Computed values

## In₂AlNAs₂ in I4̄m2, -0.5% (001) biaxial strain
DFT-r2SCAN results
cell volume per atom: 21.7 Å³ per atom

## PdNi₈ in I4/mmm
DFT-PBEsol results
cell volume per atom: 10.9 Å³ per atom

## CsH2I in Pmmn
BEEF-vdW results
remark: doubtful: it relaxed to a cell whose proportions differ from the given one's by over 8%
cell volume per atom: 35.1 Å³ per atom

## KNa₂Au₃SbAs in R3m
r2SCANh results
cell volume per atom: 25.3 Å³ per atom

## Hf₆NiGe₂ in P6̄2m, uniaxially strained by +0.5% along [0001]
r2SCAN+SOC results
cell volume per atom: 18.9 Å³ per atom

## CsSbF₆ in Fm3̄m
DFT-PBEsol results
cell volume per atom: 28.5 Å³ per atom
lab value: CsSbF6 (R-3): volume 18.62 Å³/atom (diffraction)

## LaMo₂Ga₂C in P4/mmm
r2SCAN+SOC results
cell volume per atom: 17.3 Å³ per atom

## In₃Ga₃S₃TeSe₂ in P31m
DFT (LDA) results
cell volume per atom: 25.3 Å³ per atom

## TiGaB in P-6m2
DFT-PBEsol results
cell volume per atom: 11.9 Å³ per atom

## chalcopyrite BeGeAs₂
DFT-r2SCAN results
cell volume per atom: 19.8 Å³ per atom

## InBiO₄ in Cmmm, -0.75% (001) biaxial strain
DFT (LDA) results
cell volume per atom: 13.0 Å³ per atom

## Na₂CN₂ in C2/m
DFT-PBEsol results
cell volume per atom: 12.8 Å³ per atom

## InO in I4/mmm, -1% (001) biaxial strain
DFT-PBEsol results
cell volume per atom: 17.9 Å³ per atom

## RbBeAs in P6̄m2
MACE-MPA-0 (machine-learned potential) results
cell volume per atom: 25.1 Å³ per atom

## In5GaSe3S3 in P3m1, +0.75% biaxial strain in the (0001) plane
HSE06+D3(BJ) results
cell volume per atom: 26.2 Å³ per atom

## SnGe3 in P3m1, -2% uniaxial strain along [11-20]
DFT-PBEsol results
cell volume per atom: 25.3 Å³ per atom

## FeCo2Ga in Fm-3m, +0.8% biaxial strain in the (001) plane
optB86b-vdW results
cell volume per atom: 11.5 Å³ per atom
lab value: unstrained FeCo2Ga (Fm-3m): volume 11.80 Å³/atom (diffraction)

## SrZn₂InSi in I4mm
PET-OMat-S (machine-learned potential) results
cell volume per atom: 22.0 Å³ per atom

## ordered NbAs₀.₁₂₅P₀.₈₇₅ in Cmm2, at 6 GPa
DFT-r2SCAN results
cell volume per atom: 15.7 Å³ per atom

## Ra₂AsI in R3̄m, uniaxially strained by -1% along [112̄0]
DFT-r2SCAN results
cell volume per atom: 46.0 Å³ per atom

## IrAuSn4 in P4/mmm
r2SCAN-L results
cell volume per atom: 23.6 Å³ per atom

## Li₂SnF₆ in P3̄1m
vdW-DF2 results
cell volume per atom: 11.3 Å³ per atom

## LaInO₃ in P6₃/mmc, uniaxially strained by -3% along [112̄0]
MACE-MPA-0+D3(BJ) (machine-learned potential) results
cell volume per atom: 15.7 Å³ per atom
lab value: unstrained LaInO3 (Pnma): volume 13.97 Å³/atom (295 K, diffraction)

## InAl₅AsSb₅ in P3m1, +3% (112̄0) biaxial strain
DFT (LDA) results
cell volume per atom: 29.4 Å³ per atom

## CsIF₆ in R3̄, -1% (101̄0) biaxial strain
vdW-DF3-opt2 results
cell volume per atom: 18.1 Å³ per atom

## LiAg2NbSe4 in P-42m
optB88-vdW results
cell volume per atom: 29.6 Å³ per atom

## FeCoAl₂ in Fm3̄m, at 5 GPa
MS2 results
cell volume per atom: 11.2 Å³ per atom

## ordered Sn₀.₅Ge₀.₅ in Imm2
GFN1-xTB (tight binding) results
cell volume per atom: 28.2 Å³ per atom

## SrPbHf₂S₄O₂ in Imm2
DFT-r2SCAN results
cell volume per atom: 20.7 Å³ per atom

## Mg₂Pd₃Sb in C2/m
DFT-r2SCAN results
cell volume per atom: 16.6 Å³ per atom

## YScIn in P4/nmm
DFT-r2SCAN results
cell volume per atom: 27.0 Å³ per atom

## Hf₅Pt₃ in P4̄m2, uniaxially strained by +1% along [001]
DFT (LDA) results
cell volume per atom: 17.8 Å³ per atom